How well do first-principles methods describe Rb3NiF7 (P4/mbm)?

Volume
- lab: 16.95 Å³/atom (diffraction)
- calculated, r²SCAN: 16.68 Å³/atom
- calculated, r2SCAN+U: 16.69 Å³/atom

Lattice constant a
- lab: 7.978 Å (K3SiF7 type)
- calculated, r²SCAN: 7.923 Å

Lattice constant c
- lab: 5.857 Å (K3SiF7 type)
- calculated, r²SCAN: 5.845 Å